Calculated properties

Formula & Space group & Case & Functional & Remark & Result & observed \\
\hline
anti-Ruddlesden–Popper Ca$_4$As$_2$O & - & [001] axis strained uniaxially by -1% & TPSS & - & computed minimum vertical band gap 1.482 eV & - \\
ordered Cd$_{0.5}$Zn$_{0.5}$Se & P3m1 & - & DFT (PBEsol) & - & calculated density 5.522 g cm⁻³; average nearest-neighbor distance 2.493 Å; length of lattice vector a 4.129 Å; lattice constant c 6.839 Å; average Cd-site bond length (4 nearest neighbors) 2.606 Å & - \\
InN & - & +1.5% biaxial (10-10) strain at constant perpendicular cell length & PET-OMat-S (machine-learned potential) & - & softest optical mode frequency at q = 0 (negative if unstable) 85.68 1/cm & - \\
Nb2P5 & Pnma & +1% biaxial strain in the (001) plane & SevenNet-0 (machine-learned potential) & - & strain energy 1.912 meV atom⁻¹; ⟨σ$_∥$⟩ (tension positive) 1.883 GPa & - \\
ZrSiO$_4$ & I4$_1$/amd & ε$_{biax}$ = +1.5% in the (100) plane & r2SCAN meta-GGA & doubtful & average electron effective mass 3.45 mₑ & - \\
W$_2$Nb$_2$SSe$_7$ & P3m1 & - & r2SCAN+D3(BJ)-ATM & doubtful: it includes the strain energy of another functional's geometry & E$_f$ -0.81 eV atom⁻¹ & - \\
ZnPbPAs & P3m1 & - & DFT-LDA & - & Hill shear modulus 25.90 GPa; Young's modulus E in the Hill approximation 68.25 GPa; C$_{11}$ 107.0 GPa; C$_{12}$ 55.00 GPa; C$_{13}$ 27.76 GPa; C$_{33}$ 126.1 GPa & - \\
Ga$_2$InScO$_6$ & R3 & +1.5% biaxial (0001) strain at constant perpendicular cell length & DFT (PBE) & - & direction-averaged hole mass m$_h$ (harmonic mean) 2.071 mₑ & - \\
Co$_2$NiSiGe & P-6m2 & ε$_{biax}$ = +3% in the (0001) plane & r2SCAN meta-GGA & - & density of electronic states g(E) within roughly 0.2 eV on either side of the Fermi level 1.043 states/eV per atom & - \\
PbSrTi2O6 & P4mm & - & r2SCAN meta-GGA & doubtful & average electron effective mass 0.75 mₑ & - \\
Si$_3$P$_4$ & I-43d & - & DFT (PBEsol) & doubtful & density of electronic states g(E) within roughly 0.4 eV on either side of the Fermi level 0.282 states/eV per atom & - \\
Al$_4$NP$_2$Sb & P-4m2 & - & PET-OMAD-S (machine-learned potential) & - & E$_f$ -0.44 eV atom⁻¹ & - \\
YInN2 & P3m1 & - & RPBE & without LO-TO splitting & highest-frequency Γ mode without LO–TO splitting 509 1/cm & - \\
V$_2$SSe$_2$ & P-3m1 & at a pressure of 0.5 GPa & PBE+D3(BJ) & - & total magnetic moment per atom 0.80 μ_B/atom & - \\
MgCdSSe & P3m1 & +1.5% biaxial (11-20) strain at constant perpendicular cell length & DFT-LDA & - & average electron effective mass 0.14 mₑ & - \\
AlSb & F-43m & +3% biaxial strain in the (111) plane, other dimensions held & DFT (PBEsol) & without LO-TO splitting & highest-frequency Γ mode without LO–TO splitting 297 1/cm & unstrained AlSb (F-43m): highest zone-centre phonon = 319 cm⁻¹ (infrared reststrahlen reflectivity) \\
ordered Si$_{1.5}$Sn$_{0.5}$C & P3m1 & - & rev-vdW-DF2 & - & length of lattice vector a 3.080 Å; lattice constant c 11.13 Å; calculated density 4.122 g cm⁻³; average nearest-neighbor distance 2.029 Å; shortest center-to-vertex distance in the C coordination polyhedron 1.887 Å; longest center-to-vertex distance in the C coordination polyhedron 1.900 Å & - \\
TiPdHf & Pnma & at a pressure of 10 GPa & DFT (PBE) & - & length of lattice vector a 6.195 Å; unit-cell edge length b 4.351 Å; lattice constant c 7.706 Å; calculated density 10.64 g cm⁻³; average nearest-neighbor distance 2.577 Å; average Ti-site bond length (9 nearest neighbors) 2.830 Å & - \\
NbTaHfSe$_6$ & P3m1 & - & rev-vdW-DF2 & - & E$_f$ -0.97 eV atom⁻¹ & - \\
defect chalcopyrite Ga$_2$ZnS$_4$ & - & - & DFT (PBEsol) & doubtful & average nearest-neighbor distance 2.290 Å & - \\
Fe$_3$RuC$_4$ & R3 & ε$_{biax}$ = -2.25% in the (11-20) plane & DFT-LDA & doubtful: the gap is so narrow that the bands may be inverted & average electron effective mass 1.34 mₑ & - \\
GaIn$_5$N$_6$ & Pmm2 & ε$_{biax}$ = +4.5% in the (001) plane & DFT (PBE) & - & strain energy 24.51 meV atom⁻¹; ⟨σ$_∥$⟩ (tension positive) 5.499 GPa & - \\
B1 InP & - & - & GFN1-xTB (tight binding) & - & Hill shear modulus 52.20 GPa; Young's modulus E in the Hill approximation 133.7 GPa; energy relative to zinc blende -8.41 meV atom⁻¹; polycrystalline Poisson's ratio ν (Hill average) 0.280; polycrystalline P-wave velocity 5.322 km/s; S-wave velocity of the polycrystalline material 2.941 km/s & InP (F-43m): shear modulus = 33 GPa, Young's modulus = 89 GPa, Poisson's ratio = 0.292 (isotropic average of measured elastic constants), transverse speed of sound = 3.1 km/s; InP (zincblende, F-43m): longitudinal speed of sound = 5.13 km/s (300 K) \\
E-phase NiTiSi & - & [010] axis strained uniaxially by +1.5% & DFT (PBE) & - & density of electronic states g(E) within roughly 0.4 eV on either side of the Fermi level 0.582 states/eV per atom; strain energy 1.676 meV atom⁻¹; applied uniaxial stress (σ > 0 for tension) 2.851 GPa & - \\